| Formula | Symmetry | System | Method | Remark | Result | measured |
|---|---|---|---|---|---|---|
| As1 P3 Sc8 Te4 | R3̄m, rhombohedral | constrained to the Sc₈AsP₃Se₄ lattice | HSE06 | - | computed band gap 0.00 eV | - |
| Ga1 N4 Sc1 Y2 | I4̄m2, tetragonal | - | r2SCAN | - | onset of strong absorption (10 per μm) 2.048 eV; reflectance at 589 nm 31.02 %; refractive index at 589 nm 3.428; extinction coefficient at 589 nm 0.520; refractive index at 193 nm 2.182; extinction coefficient at 193 nm 1.416 | - |
| Cd5Zn2Se3Te4 | R3m | - | MACE-MPA-0 (machine-learned potential) | without LO-TO splitting | highest zone-center phonon frequency 199 cm-1 | - |
| C10H14MgN4O8 | P-1 | -1.5% biaxial strain in the (001) plane | SevenNet-l3i5+D3(BJ) (machine-learned potential) | - | volume 9.0 Å³/atom | unstrained C10H14MgN4O8 (P-1): volume 9.69 Å³/atom (293 K, diffraction) |
| Au1 Ba2 K1 Sb2 | P6̄m2, hexagonal | - | SevenNet-l3i5 (machine-learned potential) | - | volume 37.0 Å³/atom | - |
| WC (tungsten carbide) | I4₁/amd, tetragonal | - | r2SCAN | - | computed band gap 0.00 eV | WC (P-6m2): band gap 0 eV (a metal, no gap) |
| C₇H₄BrNS | P2₁, monoclinic | - | r2SCAN+D3(BJ) | - | volume 12.5 Å³/atom | - |
| Ag1 In1 S1 Te1 | I2₁2₁2₁, orthorhombic | uniaxial strain ∥ [100]: +2% | PET-MAD-S 1.6+D3(BJ) (machine-learned potential) | - | volume 28.3 Å³/atom | - |
| CS₂ (carbon disulfide) | P4₂/mnm, tetragonal | - | LDA | - | volume 22.8 Å³/atom | - |
| Al4 Co5 Ti3 | Pmm2, orthorhombic | (010)-plane biaxial strain: +3% | PET-OMat-S (machine-learned potential) | - | energy relative to the unstrained cell 15.93 meV/atom; mean in-plane stress, positive in tension 5.925 GPa | - |
| As2 Cd1 Cu1 Lu1 | P3m1, trigonal | - | r2SCAN | - | formation energy -0.70 eV/atom | - |
| K2LiGaF6 | Fm-3m | at 5 GPa | HSE06 | - | computed smallest direct gap 9.289 eV | - |
| TaCuGa2 | P4/mmm | - | MS2 | - | volume 14.3 Å³/atom | - |
| Al1 Cr2 Mn3 | P4/mmm, tetragonal | at a pressure of 5 GPa | PBEsol | - | volume 10.9 Å³/atom | - |
| Ni4InSn2Sb | Pmm2 | - | AM05 | doubtful: it includes the strain energy of another functional's geometry | formation energy -0.21 eV/atom | - |
| Fe3B | I-42m | +1.5% biaxial strain in the (001) plane | PBEsol | - | strain normal to the (001) plane -0.949 % | - |